Within r2SCAN meta-GGA, Mn₅Co₆Ga (Cmmm) is found to have a net moment of 1.67 μB/atom. Within r2SCAN meta-GGA, the (123) facet of Be₂GeSiP₄ (I4̄) (remark: may be polar) is found to have a surface energy of 1.34 J/m2. caesium silver bismuth chloride double perovskite (Fm3̄m) was studied in optB86b-vdW, where its energy of formation equals -1.55 eV/atom. Mg₃Ta₂Al₁₈ (Fd3̄m) was studied in r2SCAN meta-GGA, where its bulk modulus equals 94 GPa. Within r2SCAN meta-GGA, Sc₂GaGe (Amm2) is found to have a density of 4.96 g/cm³, an energy above competing phases of 1 meV/atom, a cohesive energy of 4.52 eV/atom and a states at Fermi level of 0.61 per eV per atom. Ti5VC6 (C2/m) (compare: elements) was studied in GGA-PBEsol, where its volume in PBEsol equals 9.67 Å³ per atom and its formation energy in PBEsol equals -0.851 eV per atom. Within r2SCAN meta-GGA, Y₅S₆ (C2/m) is found to have an elongation of the equilibrium shape of 1, a flatness of the equilibrium shape of 1, a share of the equilibrium shape on its main form of face of 66 %, a mean surface energy of the equilibrium shape of 0.644 J/m², a formation energy of a 5 nm particle of -2.232 eV per atom and a sphericity of the equilibrium shape of 0.81. Within r2SCAN+D4, ordered Hf₀.₅Zr₀.₅S₃ (Pm) is found to have a volume of 20.9 Å³/atom. Within r2SCAN meta-GGA, HgZnSi₂As₄ (I4̄) is found to have an energy of formation of -0.15 eV/atom. Within HSE06 hybrid DFT, corundum-type Mg₄Ta₂O₉ (P3̄c1) is found to have an energy of formation of -2.93 eV/atom. Within r2SCAN meta-GGA, Sc₃IrO₇ (C222₁) is found to have an elongation of the equilibrium shape of 1.12, a flatness of the equilibrium shape of 1.11, a share of the equilibrium shape on its main form of face of 55 %, a mean surface energy of the equilibrium shape of 1.09 J/m², a formation energy of a 5 nm particle of -2.721 eV per atom and a sphericity of the equilibrium shape of 0.857. BaCa₂Zn (P4mm) was studied in r2SCAN meta-GGA, where its volume equals 38.1 Å³/atom. Within r2SCAN+rVV10, scheelite-type scandium orthovanadate (I4₁/a) is found to have a shear modulus of 52 GPa and a Young's modulus of 142 GPa. Within r2SCAN meta-GGA, the (20-21) surface of CaPd4Ga6 (P-6m2) is found to have a surface energy of 0.96 J/m2. Within r2SCAN+rVV10, lizardite (Mg₃Si₂O₅(OH)₄) (P31m) is found to have a net moment of 0.00 μB/atom. Within r2SCAN meta-GGA, Ca₂Au₆Sb (P3̄m1) is found to have a volume of 21.8 Å³/atom. La3Ga5HfO14 (P321) was studied in DD-RSH-CAM with spin-orbit coupling, where its theoretical excess of the least direct gap over the band gap by DD-RSH-CAM equals 0.06 eV. Within r2SCAN+rVV10, the (100) surface of Ca3BiO (Pm-3m) is found to have a surface energy of 0.25 J/m2. Within r2SCAN meta-GGA, Sc₃Al (P6₃/mmc) is found to have a largest atomic moment of 0.38 μB, a magnetisation of 0.22 T, a size of the spin polarisation at Fermi level of 51 % and a lead of parallel spins over the best other order of 7 meV per magnetic atom. CaGa₂Te₄ (Cccm) was studied in r2SCAN+rVV10, where its net moment equals 0.00 μB/atom. Within HSE06 hybrid DFT, HgSn₄S₈ (R3̄m) is found to have a theoretical band gap of 0.00 eV. Within GGA-PBEsol, Pr₂Ir₃Al (P6₃/mmc) (remark: 4f moments left out) is found to have a net moment of 0.00 μB/atom. Within r2SCAN meta-GGA, Sc₃Pd₄ (R3̄) is found to have a volume of 17.4 Å³/atom. Within r2SCAN meta-GGA, the (112̄2) facet of Mn₄Sb₃Te (P6̄m2) is found to have a surface energy of 0.70 J/m2. Within HSE06 hybrid DFT, CuNi₇Ta₁₆O₄₈ (P1̄) is found to have a theoretical band gap of 3.50 eV. Within r2SCAN meta-GGA, TiPtZn₂ (Fm3̄m) (non-spin-polarized) is found to have a bulk modulus of 167 GPa. Within r2SCAN meta-GGA, CaB₄ (calcium tetraboride) (Pnma) is found to have a volume of 9.8 Å³/atom. Within r2SCAN meta-GGA, NiGaAlO₄ (P4₁22) is found to have a density of 5.42 g/cm³, an energy above competing phases of -28 meV/atom and a cohesive energy of 5.52 eV/atom. Within r2SCAN meta-GGA, WIrB4 (P-6m2) is found to have a net moment of 0.00 μB/atom. Na2HgO2 (I4/mmm) was studied in r2SCAN meta-GGA, where its volume equals 15.3 Å³/atom. As measured, Na2HgO2 (I4/mmm) has a volume of 15.58 Å³/atom (diffraction). ScNiSn (Pnma) was studied in r2SCAN+rVV10, where its net moment equals 0.00 μB/atom. Within r2SCAN meta-GGA, the (202̄1) facet of SrAu₅ (P6/mmm) is found to have a work function of 3.86 eV.